First-principles data

K2Te (Fm-3m), +3% uniaxial strain along [001] | WC | cell volume per atom 45.2 Å³/atom; vs lab value: unstrained K2Te (Fm-3m): volume = 46.50 Å³/atom (diffraction)
NaS₂Sn (R3̄m) | r²SCAN | cell volume per atom 22.0 Å³/atom
GaLiO₂ (I4̄2d) | GGA-PBEsol | cell volume per atom 10.8 Å³/atom; vs lab value: GaLiO2 (Pna21): volume = 10.75 Å³/atom (diffraction)
BaBr₃Cs (I4/mcm) | HSE | cell volume per atom 46.8 Å³/atom